MoZr5 (space group C2/m, No. 12), +1.2% biaxial strain in the (001) plane | r²SCAN | lattice constant a: 11.23 Å | b-axis lattice constant: 3.454 Å | lattice constant c: 7.299 Å | calculated density: 6.912 g/cm^3 | average nearest-neighbor distance: 2.894 Å | distance from zirconium to the closest atom in its first coordination shell: 2.814 Å
AuScGe (space group P63mc, No. 186), -1% uniaxial strain along [11-20] | GGA-PBEsol | lattice constant a: 4.318 Å | lattice constant c: 6.799 Å | calculated density: 9.593 g/cm^3 | average nearest-neighbor distance: 2.653 Å | distance from germanium to the closest atom in its first coordination shell: 2.569 Å | maximum distance from Ge to its first-shell neighbors: 3.234 Å [experiment: unstrained AuScGe (P63mc): a = 4.308, c = 6.846 Å (diffraction)]
6H-carborundum (space group P63mc, No. 186), +0.8% biaxial strain in the (0001) plane | r²SCAN | lattice constant a: 3.102 Å | lattice constant c: 15.08 Å | calculated density: 3.178 g/cm^3 | average nearest-neighbor distance: 1.891 Å | distance from carbon to the closest atom in its first coordination shell: 1.889 Å | maximum distance from C to its first-shell neighbors: 1.898 Å [experiment: unstrained SiC (6H, P63mc): a = 3.082, c = 15.118 Å (298 K); unstrained SiC (α (6H), P63mc): density = 3.2 g/cm³]
InSc2YN4 (space group Pmm2, No. 25), +2% biaxial strain in the (010) plane | r²SCAN | lattice constant a: 3.357 Å | b-axis lattice constant: 4.599 Å | lattice constant c: 6.702 Å | calculated density: 5.611 g/cm^3 | average nearest-neighbor distance: 2.296 Å | distance from scandium to the closest atom in its first coordination shell: 2.282 Å